Q: What does PBE+U give for Ba3Fe2Mn3O12 [P-62m]?
A: The a-axis lattice constant is 9.451 Å and the cell parameter along the c axis is 3.963 Å.

Q: What does PBE+U give for LaNi3O7Sr [Cm, #8]?
A: The a-axis lattice constant is 11.42 Å, the b is 11.40 Å, the cell parameter along the c axis is 5.313 Å and the β angle of the conventional unit cell is 90.00 degrees.

Q: What does DFT-PBE give for AlFeLa2O6 [P4/mmm, #123]?
A: The a-axis lattice constant is 3.818 Å, the cell parameter along the c axis is 7.712 Å, the crystallographic density Dx is 6.745 g/cc and the mean nearest-neighbour distance is 2.063 Å.

Q: What does DFT (LDA) give for AgAl [P-6m2, #187] (+1.6% (0001) biaxial strain)?
A: The a-axis lattice constant is 2.944 Å, the cell parameter along the c axis is 4.268 Å, the crystallographic density Dx is 6.992 g/cc, the mean nearest-neighbour distance is 2.728 Å, the minimum first-shell distance around Ag is 2.728 Å and the distance from silver to the furthest atom in its first coordination sphere is 2.944 Å.

Task: estimate the DFT-PBEsol result for GePd2Si [Pmc21, #26] (uniaxial [001] strain of -1%).
Answer: a-axis lattice constant 3.538 Å, b 6.153 Å, cell parameter along the c axis 5.564 Å, crystallographic density Dx 8.597 g/cc, mean nearest-neighbour distance 2.446 Å and minimum first-shell distance around Pd 2.413 Å

Task: estimate the DFT-PBEsol result for Ge3N4 [I-43d].
Answer: a-axis lattice constant 6.837 Å, crystallographic density Dx 5.692 g/cc and mean nearest-neighbour distance 1.858 Å
In experiments on Ge3N4 (hexagonal), the density is 5.25 g/cm³ (powder, 298 K).

Task: estimate the DFT-PBE result for Pt2Rh [P-3m1, #164] (+2.25% (0001) biaxial strain).
Answer: a-axis lattice constant 2.840 Å, cell parameter along the c axis 6.652 Å, crystallographic density Dx 17.63 g/cc, mean nearest-neighbour distance 2.732 Å, minimum first-shell distance around Rh 2.732 Å and distance from rhodium to the furthest atom in its first coordination sphere 2.840 Å

Q: What does PBE+U give for AgF5NiRb [Imma, #74]?
A: The a-axis lattice constant is 6.259 Å, the b is 7.597 Å and the cell parameter along the c axis is 11.18 Å.

Task: estimate the DFT (LDA) result for In3GaSbP3 [R3m].
Answer: a-axis lattice constant 8.300 Å, cell parameter along the c axis 10.24 Å, crystallographic density Dx 5.131 g/cc, mean nearest-neighbour distance 2.471 Å, minimum first-shell distance around Sb 2.575 Å and distance from antimony to the furthest atom in its first coordination sphere 2.705 Å

Task: estimate the DFT (r2SCAN) result for Ge2SiC [Cm] (+4.5% uniaxial strain along [001]).
Answer: a-axis lattice constant 11.56 Å, b 3.515 Å, cell parameter along the c axis 6.551 Å, crystallographic density Dx 4.686 g/cc, mean nearest-neighbour distance 2.087 Å and minimum first-shell distance around Si 1.930 Å

Q: What does DFT-PBEsol give for FeMn5Sn2 [Amm2, #38]?
A: The a-axis lattice constant is 4.220 Å, the b is 5.369 Å, the cell parameter along the c axis is 9.288 Å, the crystallographic density Dx is 8.963 g/cc, the mean nearest-neighbour distance is 2.482 Å and the minimum first-shell distance around Sn is 2.685 Å.

Q: What does DFT-PBE give for 2H-CuInO2 [P63/mmc]?
A: The a-axis lattice constant is 3.360 Å, the cell parameter along the c axis is 11.64 Å, the crystallographic density Dx is 6.138 g/cc, the mean nearest-neighbour distance is 1.938 Å, the minimum first-shell distance around In is 2.213 Å and the distance from indium to the furthest atom in its first coordination sphere is 2.213 Å.

Task: estimate the DFT-PBE result for GeO3Ti [Amm2, #38].
Answer: a-axis lattice constant 3.775 Å, b 5.590 Å, cell parameter along the c axis 5.994 Å, crystallographic density Dx 4.424 g/cc and mean nearest-neighbour distance 1.860 Å

Task: estimate the DFT-PBE result for pyrite-type MgTe2.
Answer: a-axis lattice constant 7.105 Å, crystallographic density Dx 5.176 g/cc and mean nearest-neighbour distance 2.852 Å
Experiment gives MgTe2 (Pa-3) a = 7.025 Å (diffraction).

Q: What does DFT-PBE give for Hf2Zr2NbN5 [I4/mmm] (+2% biaxial strain in the (110) plane)?
A: The a-axis lattice constant is 3.223 Å, the cell parameter along the c axis is 23.25 Å, the crystallographic density Dx is 9.664 g/cc, the mean nearest-neighbour distance is 2.242 Å, the minimum first-shell distance around N is 2.222 Å and the distance from nitrogen to the furthest atom in its first coordination sphere is 2.394 Å.

Task: estimate the DFT-PBEsol result for Si2TiW [Pmc21, #26] (+2% (001) biaxial strain).
Answer: a-axis lattice constant 4.003 Å, b 4.912 Å, cell parameter along the c axis 5.880 Å, crystallographic density Dx 8.269 g/cc, mean nearest-neighbour distance 2.530 Å and minimum first-shell distance around Ti 2.540 Å

Q: What does DFT-PBE give for Ge5SiN8 [F-43m]?
A: The a-axis lattice constant is 8.226 Å, the crystallographic density Dx is 6.006 g/cc and the mean nearest-neighbour distance is 1.900 Å.

Q: What does DFT-PBE give for MgS6Zn5 [Cm, #8] (at p = 6 GPa)?
A: The a-axis lattice constant is 14.01 Å, the b is 3.776 Å, the cell parameter along the c axis is 9.015 Å, the crystallographic density Dx is 3.930 g/cc, the mean nearest-neighbour distance is 2.305 Å and the minimum first-shell distance around Mg is 2.363 Å.

Task: estimate the DFT (r2SCAN) result for InLiO2 [P4/mmm, #123] (relaxed from P4/mmm).
Answer: a-axis lattice constant 3.754 Å, cell parameter along the c axis 2.893 Å, crystallographic density Dx 6.261 g/cc, mean nearest-neighbour distance 2.000 Å and minimum pair distance r_min around In sites 2.370 Å

Q: What does DFT (r2SCAN) give for Mg2S3SeZn2 [P1, #1] (ordering with Cm symmetry, 58% of pairs unlike)?
A: The a-axis lattice constant is 3.952 Å, the b is 6.844 Å, the cell parameter along the c axis is 6.853 Å, the crystallographic density Dx is 3.367 g/cc and the mean nearest-neighbour distance is 2.380 Å.

Q: What does DFT-PBE give for Co8Ge5Si3 [R3] (at 9 GPa)?
A: The a-axis lattice constant is 6.339 Å, the cell parameter along the c axis is 15.63 Å, the crystallographic density Dx is 8.417 g/cc, the mean nearest-neighbour distance is 2.322 Å, the minimum first-shell distance around Co is 2.300 Å and the distance from cobalt to the furthest atom in its first coordination sphere is 2.848 Å.

Task: estimate the DFT (r2SCAN) result for Hf2LaNaO6 [I-42m, #121] (+1% (110) biaxial strain).
Answer: a-axis lattice constant 5.666 Å, cell parameter along the c axis 8.322 Å, crystallographic density Dx 7.643 g/cc, mean nearest-neighbour distance 2.166 Å, minimum first-shell distance around O 2.058 Å and distance from oxygen to the furthest atom in its first coordination sphere 2.084 Å

Q: What does DFT-PBEsol give for Ge2HfSi2Ti [C2, #5] (+1.2% (001) biaxial strain)?
A: The a-axis lattice constant is 5.054 Å, the b is 8.627 Å, the cell parameter along the c axis is 5.060 Å, the crystallographic density Dx is 7.432 g/cc, the mean nearest-neighbour distance is 2.620 Å and the minimum first-shell distance around Si is 2.611 Å.

Q: What does DFT-PBEsol give for H4Li4O10SSe [P1, #1] (uniaxial [100] strain of +1%)?
A: The a-axis lattice constant is 4.902 Å, the b is 5.532 Å, the cell parameter along the c axis is 8.293 Å, the crystallographic density Dx is 2.337 g/cc, the mean nearest-neighbour distance is 1.470 Å and the minimum first-shell distance around Li is 1.922 Å.